Calculated properties

[PBE] Ti3Mo3C2N4 (space group P3m1): density of states within about 0.4 eV of the Fermi level = 0.429 states/eV per atom
[PBE] tetragonal spinel ZnV2O4, uniaxial strain ∥ [110]: +1.2%: density of states within about 0.4 eV of the Fermi level = 0.635 states/eV per atom, largest spin moment on one atom = 1.338 μB, energy relative to the unstrained cell = 0.614 meV/atom, uniaxial stress, positive in tension = 1.677 GPa; vs experiment: unstrained ZnV2O4 (I41/amd): ordered moment = 0.65 μB (for V, 1.8 K, neutron powder diffraction)
[PBEsol] LaPd3N2I2 (space group Cc, no. 9): density of states within about 0.4 eV of the Fermi level = 0.363 states/eV per atom
[PW91] Ba2LaAu3O6 (space group P4/mmm, no. 123) (remark: doubtful): density of states within about 0.4 eV of the Fermi level = 0.112 states/eV per atom
[PBE] Pt6STe5 (space group Cm), +5.4% shear strain between [100] and [010]: density of states within about 0.4 eV of the Fermi level = 0.466 states/eV per atom
[vdW-DF-cx] Pb2Si6CGe7 (space group P3m1), at 0.5 GPa: density of states within about 0.4 eV of the Fermi level = 0.209 states/eV per atom
[PBEsol] VW7N8 (space group P3m1, no. 156), uniaxial strain ∥ [0001]: +0.75%: density of states within about 0.4 eV of the Fermi level = 0.430 states/eV per atom, energy relative to the unstrained cell = 1.105 meV/atom, uniaxial stress, positive in tension = 4.652 GPa
[r2SCAN] SnFeGe (space group Ima2, no. 46), ISPIN = 1 (remark: doubtful): density of states within about 0.4 eV of the Fermi level = 0.928 states/eV per atom
[PBE] Hf2Ti5IrSi8 (space group Pm, no. 6), +1.2% (010) biaxial strain: density of states within about 0.4 eV of the Fermi level = 0.495 states/eV per atom
[PBEsol] Co10Pd5Ni (space group Pm, no. 6), uniaxial strain ∥ [001]: +2%: density of states within about 0.4 eV of the Fermi level = 0.976 states/eV per atom, spin polarisation near the Fermi level = -67.72 %, largest spin moment on one atom = 1.877 μB, energy relative to the unstrained cell = 4.514 meV/atom, uniaxial stress, positive in tension = 5.982 GPa
[PBEsol] Ti3MoAl8 (space group Imm2, no. 44), +1.5% (001) biaxial strain: density of states within about 0.4 eV of the Fermi level = 0.579 states/eV per atom, energy relative to the unstrained cell = 4.613 meV/atom, mean in-plane stress, positive in tension = 3.094 GPa
[PBE] WMoSe2Te2 (space group P21/m, no. 11), -1.6% (001) biaxial strain: density of states within about 0.4 eV of the Fermi level = 0.310 states/eV per atom